HoAg2In (Fm-3m): calculated and measured properties

### Volume
| source | value | notes |
|---|---|---|
| r²SCAN | 20.68 Å³/atom | calculated |
| experiment | 20.47 Å³/atom | diffraction |

### Lattice constant a
| source | value | notes |
|---|---|---|
| GGA-PBEsol | 6.902 Å | calculated |
| experiment | 6.893 Å | diffraction |